Calculated properties

Ti$_3$ZrSi$_2$Ge$_2$ [Pm], -0.5% equibiaxial strain in (001) / PBEsol / DOS near E$_F$ (about ±0.2 eV): 0.371 states/eV per atom / ΔE vs. the undeformed cell: 0.810 meV/atom / mean in-plane stress (negative in compression): -1.280 GPa
Sb$_2$SeTe$_2$, isolated sheet / PBE0@PBE / theoretical bandgap: 1.7 eV
Al$_6$ZnSiN$_8$ [Pm] / HSE06@PBE / theoretical E$_g$ (direct): 5.180 eV
In2Al2AsSb3 [Imm2], at 0.5 GPa / r2SCAN / V/N: 25 A^3/atom
InGa2Al2P5 [Imm2], -3.6% biaxial strain in the (010) plane, other dimensions held / LDA / avg. NN distance r$_{NN}$: 2.306 Å / shortest Al nearest-neighbour distance: 2.295 Å / longest Al bond length in the first coordination shell: 2.312 Å
AlGa$_2$InO$_6$ [R3], +1% strain along [1$\bar{1}$00], no Poisson relaxation / SCAN (remark: doubtful) / directionally averaged hole effective mass (harmonic mean): 1.651 m_0
ScGa$_3$O$_6$ [R32] / r²SCAN+D3(BJ) / ΔE relative to the R3 configuration: 9.767 meV/atom
HfSi$_2$ [Fm$\bar{3}$m] / PBEsol / ρ$_{calc}$: 6.576 g/cm^3 / avg. NN distance r$_{NN}$: 2.680 Å / lattice parameter a: 6.189 Å / closest interatomic contact involving hafnium: 2.680 Å; vs observed: HfSi2 (Cmcm): density = 7.98 g/cm³ (theoretical density)
L12 NiFe$_3$, -2.4% equibiaxial strain in (111) / PET-OMat-S (machine-learned potential) / V/N: 10 A^3/atom
Bi$_2$YO$_4$Cl [P4/mmm] / PBE / lattice parameter a: 3.895 Å / lattice parameter c: 9.085 Å / ρ$_{calc}$: 7.304 g/cm^3 / avg. NN distance r$_{NN}$: 2.414 Å / shortest Bi nearest-neighbour distance: 2.250 Å / longest Bi bond length in the first coordination shell: 2.250 Å; vs observed: a = 3.85, c = 8.884 Å (synchrotron powder XRD)
Sn$_2$Cu$_3$Ni$_3$ [Pm] / PET-OMat-S (machine-learned potential) (remark: without LO-TO splitting) / top zone-centre optical mode: 236 cm⁻¹
Co$_7$Zr$_4$Ge$_6$ [Im$\bar{3}$m], -0.8% equibiaxial strain in (001) / PBEsol / DOS near E$_F$ (about ±0.4 eV): 0.486 states/eV per atom / ΔE vs. the undeformed cell: 1.891 meV/atom / mean in-plane stress (negative in compression): -2.779 GPa
Ba$_6$LiNaN$_2$ [P$\bar{6}$m2] / MACE-MPA-0 (machine-learned potential) / bulk modulus: 10 GPa
YAg2InH8 [I-4] / PET-MAD-S 1.6 (machine-learned potential) / lowest optical-branch frequency at the BZ center (negative for an imaginary mode): 37.53 cm⁻¹
Sn2CSi5 [Cmm2] / revPBE+D3(BJ) / theoretical bandgap: 0.0 eV
hübnerite (manganese(II) tungstate) / PBE / net magnetic moment μ: 0.8 Bohr magnetons per atom
Zn$_2$GeTe$_3$ [P3m1] / LDA / V/N: 30 A^3/atom
InNaS$_2$ [Pna2$_1$] / PBEsol / isotropic aggregate V$_S$: 1.753 km/s / Debye temperature derived from elastic moduli: 196.8 K
TiO2-II [Pbcn], -0.5% uniaxial strain along [001] / PBEsol / ΔE vs. the undeformed cell: 0.203 meV/atom / σ (uniaxial, tension positive): -1.306 GPa
RuFe [Cmmm] / PBEsol / net magnetic moment μ: 1.6 Bohr magnetons per atom
corundum-type In$_2$O$_3$ [R$\bar{3}$c] / HSE06 / theoretical bandgap: 2.7 eV; vs observed: optical gap = 3.7 eV (corundum (α))
Zr2WMoS8 [P3m1], at 3 GPa / PBE+D3(BJ) (remark: doubtful) / DOS near E$_F$ (about ±0.4 eV): 0.164 states/eV per atom
ordered Zr$_{0.25}$Hf$_{0.75}$Si [Pmm2], at a pressure of 9 GPa / vdW-DF2 / theoretical bandgap: 0.0 eV
Hf$_4$CN$_3$ [Pm$\bar{3}$m], +0.5% equibiaxial strain in (001) / PBEsol / V/N: 12 A^3/atom
Zn$_2$Cd$_2$Se$_3$Te [Cm], -4.5% equibiaxial strain in (001) / HSE06@PBE / theoretical E$_g$ (direct): 0.876 eV
fergusonite NbYO$_4$ [C2/c], at a pressure of 5 GPa / HSE06@PBE / theoretical E$_g$ (direct): 5.814 eV; vs observed: NbYO4 (C2/c) at ambient pressure: band gap = 4.1 eV
SnMn$_3$ [P6$_3$/mmc], -0.8% equibiaxial strain in (0001) / PBEsol / net magnetic moment μ: 1.2 Bohr magnetons per atom
VTiO$_4$ [I$\bar{4}$m2], relaxed from the Imm2 structure / PBEsol / DOS near E$_F$ (about ±0.4 eV): 0.441 states/eV per atom / near-E$_F$ spin polarization: 79.83 % / maximum site-projected spin moment: 0.673 Bohr magnetons
InGe$_2$NbO$_6$ [P4/mmm] / PBEsol (remark: doubtful) / directionally averaged hole effective mass (harmonic mean): 0.665 m_0
cubic antiperovskite Li$_3$OCl, +0.75% equibiaxial strain in (111) / PBE / V/N: 12 A^3/atom
IrCu [P63/mmc] / PBEsol / V/N: 13 A^3/atom
MgGeSn$_2$N$_4$ [C2] / PBE / directionally averaged hole effective mass (harmonic mean): 0.836 m_0